[MACE-MPA-0 (machine-learned potential)] WMoCo3Ni3 in P-6m2, periodic 1/1 multilayer: shear modulus (Hill average) = 112.5 GPa, Young's modulus (Hill average) = 292.5 GPa, elastic constant C11 = 398.2 GPa, elastic constant C12 = 159.6 GPa, elastic constant C13 = 158.2 GPa, elastic constant C33 = 452.7 GPa
[PET-OMat-S (machine-learned potential)] Cs2SnGeI4Br2 in Pmmm, periodic 1/1 multilayer: shear modulus (Hill average) = 4.75 GPa, Young's modulus (Hill average) = 12.89 GPa
[DFT (PBEsol)] GaAlBiSb in P3m1, periodic 1/1 multilayer: shear modulus (Hill average) = 24.72 GPa, Young's modulus (Hill average) = 63.04 GPa, elastic constant C11 = 83.32 GPa, elastic constant C12 = 33.10 GPa, elastic constant C13 = 22.48 GPa, elastic constant C33 = 97.89 GPa
[PET-MAD-S 1.6 (machine-learned potential)] LaSiGe in I-4m2, periodic 1/1 multilayer: shear modulus (Hill average) = 22.13 GPa, Young's modulus (Hill average) = 59.57 GPa, highest zone-centre vibration of the computed cell = 371.3 cm⁻¹, Poisson's ratio (Hill average) = 0.346, longitudinal speed of sound in a polycrystal = 3.986 km/s, transverse speed of sound in a polycrystal = 1.935 km/s
[SevenNet-l3i5 (machine-learned potential)] MoAlN2 in P3m1: shear modulus (Hill average) = 58.18 GPa, Young's modulus (Hill average) = 160.4 GPa, elastic constant C11 = 296.1 GPa, elastic constant C12 = 158.4 GPa, elastic constant C13 = 173.5 GPa, elastic constant C33 = 405.8 GPa
[PET-OMat-S (machine-learned potential)] Pd4SnPbGe2 in Pm, periodic 1/1 multilayer: shear modulus (Hill average) = 33.50 GPa, Young's modulus (Hill average) = 90.64 GPa, highest zone-centre vibration of the computed cell = 210.9 cm⁻¹, Poisson's ratio (Hill average) = 0.353, longitudinal speed of sound in a polycrystal = 3.852 km/s, transverse speed of sound in a polycrystal = 1.837 km/s
[Stillinger-Weber (force field)] Cd4S2TeSe in P-4m2, 1 + 1 superlattice: shear modulus (Hill average) = 30.52 GPa, Young's modulus (Hill average) = 76.85 GPa, elastic constant C11 = 91.83 GPa, elastic constant C12 = 27.67 GPa, elastic constant C13 = 37.74 GPa, elastic constant C33 = 88.56 GPa
[DFT (PBEsol)] anatase hafnium(IV) oxide in I4_1/amd: shear modulus (Hill average) = 46.45 GPa, Young's modulus (Hill average) = 128.9 GPa, elastic constant C11 = 362.5 GPa, elastic constant C12 = 105.4 GPa, elastic constant C13 = 145.2 GPa, elastic constant C33 = 226.1 GPa [experiment: HfO2 (P21/c): shear modulus = 109.2 GPa (powder, sonic resonance at room temperature); HfO2 (monoclinic, P21/c): Young's modulus = 240 GPa (298 K)]
[PET-OMAD-S (machine-learned potential)] TiMo2RuCN in Imm2, periodic 1/1 multilayer: shear modulus (Hill average) = 112.5 GPa, Young's modulus (Hill average) = 290.6 GPa, highest zone-centre vibration of the computed cell = 674.3 cm⁻¹, Poisson's ratio (Hill average) = 0.291, longitudinal speed of sound in a polycrystal = 6.652 km/s, transverse speed of sound in a polycrystal = 3.611 km/s
[SevenNet-0 (machine-learned potential)] TaSnC2 in P3m1, periodic 2/2 multilayer: shear modulus (Hill average) = 42.42 GPa, Young's modulus (Hill average) = 116.9 GPa, highest zone-centre vibration of the computed cell = 612.9 cm⁻¹
[GFN1-xTB (tight binding)] wurtzite gallium monoarsenide: shear modulus (Hill average) = 28.91 GPa, Young's modulus (Hill average) = 73.67 GPa, elastic constant C11 = 96.62 GPa, elastic constant C12 = 36.64 GPa, elastic constant C13 = 26.47 GPa, elastic constant C33 = 117.4 GPa [experiment: GaAs (F-43m): Young's modulus = 116 GPa; GaAs (zincblende, F-43m): shear modulus = 48.8 GPa (isotropic polycrystal average)]
[PET-OMAD-S (machine-learned potential)] ScVSiGe in Pm, periodic 1/1 multilayer: shear modulus (Hill average) = 72.08 GPa, Young's modulus (Hill average) = 181.8 GPa, highest zone-centre vibration of the computed cell = 383.8 cm⁻¹